formula; symmetry; observed; method; remark; volume [Å³/atom]
Sn3PtS8; R-3m; -; r²SCAN+D3(BJ); -; 22
Ir5Al6; Immm; -; r2SCAN; -; 14
ordered InTe0.5Se0.5; Cm; -; r²SCAN+D3(BJ); doubtful: it relaxed to a cell whose proportions differ from the given one's by over 8%; 30
KRbSnI6; Pc; -; PBEsol+D3(BJ); doubtful: it relaxed to a cell whose proportions differ from the given one's by over 8%; 37
LaCrF6; Fm-3m; -; r²SCAN+rVV10; -; 19
Pb2CdS3; Cmcm; -; HSE06; -; 25
Sn2GeSiO8; P2/m; -; r2SCAN; -; 10
Fe3Ni2Pt4; Imm2; -; EAM (force field); -; 12
TiSiO4 (titanium orthosilicate); P63mc; -; SevenNet-l3i5+D3(BJ) (machine-learned potential); -; 21
SrCa4Ag2; P21/m; -; r²SCAN+SOC; -; 34
CdSn2Te3; I4/mmm; -; PBEsol; -; 30
La2SeS3; Pc; -; HSE06; -; 24
Ba4TeSeI2; Cmmm; -; PET-OMAD-S (machine-learned potential); -; 39
Ti3In; P4/mmm; -; SG4; -; 18
MgHg2ZnS4; R3m; -; r2SCAN; -; 23
Ta5Cu; C2/m; -; EAM (force field); doubtful: it relaxed to a cell whose proportions differ from the given one's by over 8%; 17
IrPdCuGa; F-43m; -; PBEsol; -; 13
HoTl3; Pm-3m; volume 25.40 Å³/atom (diffraction); PET-OMat-S (machine-learned potential); -; 27
Sr2Pt2Sn; C2/c; -; r2SCAN; -; 25
RhAsTe; P213; -; PBEsol; -; 19
ordered Mg0.5Zn0.5SiN2; I-4; -; HSE06; -; 10
Cd3O2S; Cc; -; r2SCAN; -; 19
YCu2Si2; I4/mmm; -; r²SCAN+SOC; -; 16
Hf2AgCu; P4mm; -; r2SCAN; -; 18